First-principles data

Calculations on tetragonal Ga4Cd3NiCa2 [P-4m2] with GGA-PBEsol yield a cell volume per atom of 20 Å3/atom.
With GGA-PBEsol, we obtain for cubic Cr3Ge [Fm-3m] a cell volume per atom of 12 Å3/atom.
With r²SCAN, we obtain for trigonal Ti2Al2BaO8 [P-3] a cell volume per atom of 16 Å3/atom.
Calculations on triclinic Ga2MgSSe3 [P1] ([001] axis strained uniaxially by +1%) with HSE yield a cell volume per atom of 25 Å3/atom.
Calculations on tetragonal ordered TiFeRhIn0.5Al0.5 [P-4m2] with HSE03 yield a cell volume per atom of 14 Å3/atom.
With GGA-PBEsol, we obtain for Li2Ge2Se3 [C2/m] a cell volume per atom of 23 Å3/atom.
With GGA-PBEsol, we obtain for monoclinic Fe2Te3O12 [P21/c] (remark: not the ground state) a cell volume per atom of 15 Å3/atom.
With GGA-PBEsol, we obtain for orthorhombic Sn2MgPbSe4 [Cmmm] a cell volume per atom of 25 Å3/atom.
With r²SCAN, we obtain for cubic AgW [Pm-3m] (pressurized to 3 GPa) a cell volume per atom of 16 Å3/atom.
With GGA-PBEsol, we obtain for trigonal Nb3TiCN3 [P3m1] ([11-20] axis strained uniaxially by -3.6%) a cell volume per atom of 10 Å3/atom.
Calculations on cubic Al2Ti6C [Fm-3m] with GGA-PBEsol yield a cell volume per atom of 15 Å3/atom.
Calculations on ZrTiPd2Si2 [R3m] with r2SCAN-L yield a cell volume per atom of 18 Å3/atom.
Experiment gives C5H11NO5 (Cc) at ambient pressure a volume of 8.36 Å³/atom (122 K, diffraction). With rVV10, we obtain for monoclinic C5H11NO5 [Cc] (pressurized to 6 GPa) a cell volume per atom of 7 Å3/atom.
Calculations on PdAg [P21/m] with HISS yield a cell volume per atom of 16 Å3/atom.
With r²SCAN, we obtain for HfFe4Al8 [I4/mmm] (at 5 GPa) a cell volume per atom of 13 Å3/atom.
Calculations on trigonal TiZr2S2Se4 [P3m1] (under biaxial strain of -1% in the (0001) plane) with r2SCAN+D3(BJ)-ATM yield a cell volume per atom of 23 Å3/atom.
With GGA-PBEsol, we obtain for Pd4AgCuAl2 [R-3m] a cell volume per atom of 14 Å3/atom.
With r²SCAN, we obtain for hexagonal Tl3ScC3 [P63/mmc] a cell volume per atom of 17 Å3/atom.
Calculations on trigonal ordered In1.5Al1.5N2As [P3m1] with PET-OMat-S (machine-learned potential) yield a cell volume per atom of 17 Å3/atom.
With r²SCAN, we obtain for Ga4Al3NAs6 [R3m] a cell volume per atom of 21 Å3/atom.
With SevenNet-0 (machine-learned potential), we obtain for Cr2Co8In5Ga [I4/mmm] (remark: doubtful: it relaxed to a cell whose proportions differ from the given one's by over 8%) a cell volume per atom of 14 Å3/atom.
With SG4, we obtain for cubic Ga2Ti6O [Fm-3m] a cell volume per atom of 14 Å3/atom.
With GGA-PBEsol, we obtain for rhombohedral AlCu5Co2 [R-3m] a cell volume per atom of 12 Å3/atom.
Calculations on tetragonal ZrNiGeAs [P4/nmm] (pressurized to 4 GPa) with r²SCAN yield a cell volume per atom of 16 Å3/atom.